HISS run on tetragonal intermetallic TaPd₂Zn (P4/mmm) (remark: doubtful) finished: mean Fermi velocity = 7.204 10⁵ m/s
r2SCAN run on AgInSeS (I212121) finished: highest zone-centre vibration of the computed cell = 307.9 cm⁻¹, energy of mixing from AgInSe2 and AgInS2 in the I-42d structure = 2.534 meV/atom
MGGAC run on trigonal zirconium titanium platinum sulfide (ZrTiPtS₆) (P3m1) finished: hole mass (harmonic mean over directions) = 1.181 m_e
PBEsol run on geikielite (magnesium titanate), +2% biaxial strain parallel to (11-20) finished: volume = 10.5 Å³/atom; vs measured: unstrained MgTiO3 (R-3): volume 10.25 Å³/atom (diffraction)
PBEsol run on hexagonal silver silicide (Ag₅Si) (P-62m) finished: lowest optical phonon at the zone centre (negative if imaginary) = 76.11 cm⁻¹
r2SCAN run on monoclinic lanthanum hafnate (C2/m) finished: calculated smallest direct gap = 4.758 eV
PBEsol+DMFT run on Pd6In3Hf2Ga (Cmmm) finished: largest lasting moment of a d shell in the paramagnet = 0.012 μB, largest instantaneous moment of a d shell = 0.760 μB, mass enhancement of the quasiparticles = 1.010
optB88-vdW run on wolframite-type nickel molybdate, +2% biaxial strain parallel to (010) (remark: not the ground state) finished: net magnetic moment = 0.33 μB/atom
r2SCAN+rVV10 run on orthorhombic lead(II) oxide (Pmn2₁) (remark: without LO-TO splitting) finished: highest zone-center phonon frequency = 434 cm-1
rMS-RPBEl run on rhombohedral Be₂Cd₃STe₄ (R3m) finished: volume = 28.7 Å³/atom
PET-OMat-S+D3(BJ) (machine-learned potential) run on trigonal InGa₃Te₃Se (P3m1), +0.75% biaxial strain parallel to (0001) finished: lowest optical phonon at the zone centre (negative if imaginary) = 19.39 cm⁻¹
r2SCAN run on monoclinic Ag₄Au₂TaNbSe₃S₅ (Pm) finished: hole mass (harmonic mean over directions) = 0.635 m_e, highest zone-centre vibration of the computed cell = 389.2 cm⁻¹, energy of mixing from Ag4Au2TaNbS8 and Ag4Au2TaNbSe8 in the P-4m2 structure = -4.133 meV/atom
r2SCAN run on Al5C3N (P63mc), +3% biaxial strain in the (10-10) plane, other dimensions held finished: lowest optical phonon at the zone centre (negative if imaginary) = 80.52 cm⁻¹, mean electronic relative permittivity = 6.697, long-wavelength refractive index (mean over directions) = 2.588
N12 run on Heusler Co₂MnGa, +2% biaxial strain parallel to (111), zero out-of-plane strain finished: density of states within about 0.2 eV of the Fermi level = 0.577 states/eV per atom, mean Fermi velocity = 1.809 10⁵ m/s, spin polarisation near the Fermi level = 70.29 %, largest spin moment on one atom = 2.673 μB, energy relative to the unstrained cell = 13.04 meV/atom, mean in-plane stress, positive in tension = 9.129 GPa; vs measured: unstrained Co2MnGa (L21, Fm-3m): ordered moment 3 μB (for Mn)
r2SCAN+SOC run on rhombohedral intermetallic BaSrPdMg (R3m) finished: volume = 38.5 Å³/atom
PBEsol run on rhombohedral intermetallic SrMgAgZn (R3m) finished: elastic constant C13 = 18.35 GPa, elastic constant C33 = 41.56 GPa, elastic constant C44 = 12.69 GPa, Drude plasma energy (mean over directions) = 5.478 eV, Drude plasma energy (in the basal plane) = 5.934 eV, Drude plasma energy (along c) = 4.428 eV
r2SCAN run on orthorhombic calcium lanthanum nickel silicide (CaLaNi₂Si₄) (Amm2), 6 GPa finished: calculated band gap = 0.00 eV
PBEsol run on HfSnS2Se2 (C2/m) finished: density of states within about 0.2 eV of the Fermi level = 0.183 states/eV per atom
HSEsol run on Hf3N4 (C2/m) finished: calculated band gap = 1.82 eV; vs measured: Hf3N4 (I-43d): band gap 2.05 eV (soft X-ray absorption and emission spectroscopy)
r2SCAN0 run on monoclinic Ag₂ZnSnS₃Se (Cm) finished: calculated smallest direct gap = 2.139 eV
HSE06 run on rock-salt calcium oxide, [110] axis strained uniaxially by -3% finished: calculated band gap = 5.15 eV; vs measured: unstrained CaO (Fm-3m): band gap 6.9 eV (direct, from optical data)
optPBE-vdW run on orthorhombic intermetallic ScZr₄Cd (Cmmm) finished: formation energy = -0.05 eV/atom
PBEsol run on orthorhombic scandium indium nitride (ScInN₂) (Pmm2) finished: formation energy = -0.90 eV/atom
PBEsol run on tetragonal intermetallic Ta₄Au (I4/m), +2% biaxial strain parallel to (110) finished: volume = 17.8 Å³/atom